| Crystal | Symmetry | System | experiment | Method | Remark | Result |
|---|---|---|---|---|---|---|
| trigonal Zn3CuO4 | P3m1 | - | - | DFT-PBE | - | enthalpy of formation -1.16 eV per atom |
| rhombohedral CrKSe2 | R3m | in the KTiSe2 lattice | - | DFT (LDA) | - | largest on-site spin moment 2.775 μB |
| NbSe2 | - | two-dimensional crystal, biaxial strain ε∥ = +0.5% | - | DFT-PBEsol | without LO-TO splitting | highest phonon wavenumber at q = 0 (without LO–TO splitting) 292 1/cm |
| H2HgSnO4 | Pmc21 | - | - | DFT-r2SCAN | - | enthalpy of formation -1.14 eV per atom |
| MnP-type NiGe | - | - | a = 5.4, b = 3.45, c = 5.85 Å (powder, X-ray diffraction, on the paper's own axes) | DFT-PBE | - | lattice parameter along the a axis 5.390 angstrom; lattice parameter b 3.484 angstrom; lattice parameter c 5.835 angstrom; density 7.960 g/cm3; ⟨dNN⟩ 2.352 angstrom; minimum first-shell coordination distance d_min of Ge 2.352 angstrom |
| tetragonal SnO2 | I4/m | uniaxial strain ε = -0.8% along [001] | - | PET-OMat-S (machine-learned potential) | - | strain-induced change in total energy 0.734 meV per atom; uniaxial tensile stress (negative in compression) -1.866 GPa |
| tetragonal Li2KAsO4 | I-42m | - | - | PBE+D3(BJ) | - | calculated band gap Eg 4.35 eV |
| rhombohedral Fe2AsBr | R-3m | in the Fe2PBr lattice | - | AM05 | doubtful | electronic density of states near the Fermi level (within about 0.2 eV) 0.857 states/eV per atom; degree of spin polarisation around EF -56.31 % |
| monoclinic Ir3RuO8 | C2/m | shear strain of +3% between the [001] and [100] directions | - | DFT (LDA) | - | electronic density of states near the Fermi level (within about 0.4 eV) 0.454 states/eV per atom; strain-induced change in total energy 7.065 meV per atom; shearing stress (τ) 7.376 GPa |
| orthorhombic Bi4O4TeSe | Cmmm | +2% strain along [010], no Poisson relaxation | - | DFT-r2SCAN | - | strain-induced change in total energy 2.377 meV per atom; uniaxial tensile stress (negative in compression) 2.191 GPa |
| monoclinic TaTiSi4 | Pm | - | - | DFT-PBE | - | electronic density of states near the Fermi level (within about 0.4 eV) 0.399 states/eV per atom |
| rhombohedral Hg5STe4 | R3m | - | - | PET-MAD-S 1.6 (machine-learned potential) | - | enthalpy of formation -0.19 eV per atom |
| α-WB | I41/amd | - | formation enthalpy -71.1 kJ/mol, or -0.368 eV/atom (tetragonal, 298 K) | rev-vdW-DF2 | - | enthalpy of formation -0.37 eV per atom |
| As2SeS2 | - | two-dimensional crystal | - | MS2 | - | ionisation energy 5.98 eV |
| SnSi3O8 | C2/m | - | - | WC | - | CBM effective mass 0.38 m₀ |
| rhombohedral Zr4C3N | R-3m | +1.6% isotropic strain within the (10-10) plane | - | MACE-MPA-0 (machine-learned potential) | - | mean atomic volume 13.2 Å3/atom |